{"formula": "CrPt12Zn3", "sg": "P4/mmm, tetragonal", "xc": "r2SCAN meta-GGA", "formation energy [eV/atom]": -0.4}
{"formula": "MgAu2F12", "sg": "P-4m2", "xc": "rev-vdW-DF2", "computed direct band gap [eV]": 1.263}
{"formula": "Pd5AuSn3", "sg": "P63/mcm, hexagonal", "case": "at p = 5 GPa", "xc": "DFT (PBEsol)", "mean density of states in a window of roughly ±0.4 eV centred on EF [states/eV per atom]": 0.324}
{"formula": "η-AuSn4", "sg": "Ccce, orthorhombic", "case": "starting from the Ccca structure", "xc": "DFT (PBEsol)", "formation energy [eV/atom]": -0.1, "measured": "AuSn4 (η, Aea2): formation enthalpy = -38.7 kJ/mol (273 K)"}
{"formula": "scandium orthoniobate (ScNbO4)", "sg": "Cmmm, orthorhombic", "case": "-1.6% [100] uniaxial strain", "xc": "evGW0@r2SCAN", "computed direct band gap [eV]": 3.990, "measured": "unstrained ScNbO4 (monoclinic wolframite-type, P2/c): band gap = 4.8 eV (powder, UV-vis diffuse reflectance)"}
{"formula": "SbAs7O12", "sg": "P1, triclinic", "xc": "HSE06+D3(BJ)", "electron effective mass m* [m0]": 1.09}
{"formula": "ZnY2GeN4", "sg": "I-42m, tetragonal", "xc": "DFT (PBEsol)", "Hill shear modulus [GPa]": 29.00, "VRH Young's modulus [GPa]": 80.90, "elastic tensor component C11 [GPa]": 159.4, "elastic tensor component C12 [GPa]": 114.4, "elastic tensor component C13 [GPa]": 113.2}
{"formula": "EuMgBi2", "sg": "I4/mmm", "xc": "DFT (PBEsol)", "density [g/cm3]": 8.575, "avg. NN distance rNN [Å]": 3.151, "cell parameter a [Å]": 4.566, "cell length c [Å]": 22.08, "mean Eu-site bond distance (CN = 12) [Å]": 3.526}
{"formula": "SrPdNiZn5", "sg": "Imm2", "xc": "DFT-LDA", "mean density of states in a window of roughly ±0.2 eV centred on EF [states/eV per atom]": 0.463}
{"formula": "Ce2S2Te", "sg": "P-3m1, trigonal", "xc": "DFT (PBEsol)", "formation energy [eV/atom]": -1.8}
{"formula": "V2NiRu7Si6", "sg": "Fmm2", "case": "-1.5% biaxial strain in the (001) plane", "xc": "MACE-MPA-0 (machine-learned potential)", "cell volume per atom [A^3/atom]": 13}
{"formula": "C7H5P", "sg": "Pc, monoclinic", "case": "lattice fixed to that of C7H5As", "xc": "DD-PBE0", "computed E_gap [eV]": 5.2}
{"formula": "TaCrIr6", "sg": "P4/mmm", "xc": "DFT (PBEsol)", "remark": "doubtful", "index of refraction at 589 nm": 4.427}
{"formula": "Co3Ni", "sg": "R-3m, rhombohedral", "case": "under biaxial strain of -3% in the (0001) plane", "xc": "LDA+SOC", "computed E_gap [eV]": 0.0}
{"formula": "RbTaP2O8", "sg": "C2/m, monoclinic", "case": "+1.5% axial strain along [001] at fixed cross-section", "xc": "DD-RSH-CAM", "computed E_gap [eV]": 7.3}
{"formula": "Ag5Al2", "sg": "I4/mmm, tetragonal", "case": "at p = 2.5 GPa", "xc": "HSE06 hybrid DFT", "computed E_gap [eV]": 0.0}
{"formula": "In2Ga5P6Sb", "sg": "R3m", "xc": "AM05", "remark": "doubtful: the gap is so narrow that the bands may be crossed or inverted", "computed direct band gap [eV]": 0.048}
{"formula": "Ba2AsBr", "sg": "R-3m, rhombohedral", "xc": "DFT (PBEsol)", "remark": "without LO-TO splitting", "maximum zone-center phonon frequency (no LO-TO splitting) [1/cm]": 141}
{"formula": "Sr10N4SeS3", "sg": "P1, triclinic", "case": "under biaxial strain of -3% in the (010) plane", "xc": "rev-vdW-DF2", "directionally averaged hole effective mass (harmonic mean) [m0]": 1.598}
{"formula": "TaPt2", "sg": "Fd-3m, cubic", "xc": "MACE-MPA-0 (machine-learned potential)", "B0 [GPa]": 237}
{"formula": "Nb3SnS5Se3", "sg": "P3m1, trigonal", "xc": "rev-vdW-DF2", "cell volume per atom [A^3/atom]": 21}
{"formula": "cesium hexafluorobromate(V) (CsBrF6)", "sg": "R-3m, rhombohedral", "case": "+3% [0001] uniaxial strain", "xc": "HSE06 hybrid DFT", "cell volume per atom [A^3/atom]": 20, "measured": "unstrained CsBrF6 (R-3): volume = 17.48 Å³/atom (diffraction)"}
{"formula": "hcp nickel", "sg": "P63/mmc, hexagonal", "case": "under biaxial strain of -1% in the (10-10) plane", "xc": "MEAM (force field)", "min. optical phonon freq. at Γ (imag. as negative) [1/cm]": 163.6}
{"formula": "SrPbGe2O6", "sg": "Fm-3m", "xc": "SevenNet-0 (machine-learned potential)", "formation energy [eV/atom]": -1.8}